- ZnCdTe2 (space group P-3m1, trigonal): optB88-vdW volume per atom 30.7 Å3/atom
- demicheleite-(I) (bismuth sulfide iodide) (space group Pnma, orthorhombic), -4.5% strain applied along the [100] axis: DFT-LDA (remark: doubtful: it relaxed to a cell whose proportions differ from the given one's by over 8%) volume per atom 27.8 Å3/atom; vs measured: unstrained BiSI (Pnma): volume 29.62 Å³/atom (diffraction)